Simulation summary

CRu2SiW3 [Fd-3m, cubic] by r²SCAN -> mass density 14.47 g/cc, E_compound − E_competing phases 115 meV per atom, E_coh per atom 7.11 eV per atom, DOS(E_F) 0.55 per eV per atom
Lu4HfS8 [C2/m] by r2SCAN+D4 -> atomic volume 23.7 Å^3/atom
AlPS3Se [P-4, tetragonal] by HSE06+D3 -> atomic volume 22.0 Å^3/atom
CuF48Pd8Sr7 [P-1, triclinic] by r²SCAN (remark: the magnetic order is undecided) -> magnetic moment per atom 0.02 Bohr magnetons per atom
AsIn15IrO64V15 [P1, triclinic] by r²SCAN -> enthalpy of formation -2.15 eV per atom
Te2Ti [P-3c1, trigonal], (0001) face by r2SCAN+rVV10 -> workfunction 5.00 eV; vs measured: Te2Ti (1T-CdI2 type, P-3m1): work function 5.5 eV ((001) face, very-low-energy electron diffraction)
H2LiN [P-421m, tetragonal] by vdW-DF3-opt2 -> enthalpy of formation -0.54 eV per atom; vs measured: H2LiN (tetragonal, I-4): formation enthalpy -182 kJ/mol, or -0.472 eV/atom (298 K)
low clinoferrosilite (FeO3Si) by r²SCAN -> calculated band gap E_g 0.99 eV
CaYGaGeO6 [Pm], (111) surface by r²SCAN -> γ_surf 1.45 J/m^2
HfO4Zr [P21/c, monoclinic] by r2SCAN, of the electrons alone, at long wavelengths -> Δn 0.059, refractive index (RI) 2.216
LiO6Rh3 [I41/amd, tetragonal], (001) face by RPBE -> O adsorption energy (RPBE) 1.92 eV, Cl adsorption energy (RPBE) -0.17 eV, DFT-RPBE ΔΔE_ads(O − Cl) 2.08 eV
Ni2Pt3Ti4 [Cmmm, orthorhombic] by r²SCAN (remark: the magnetic order is undecided) -> largest local moment 0.48 Bohr magnetons, saturation magnetisation μ_0M_s 0.11 T, magnitude of the spin polarization at the Fermi level 12 %, energy advantage of parallel spin alignment over the best alternative arrangement 1 meV per magnetic atom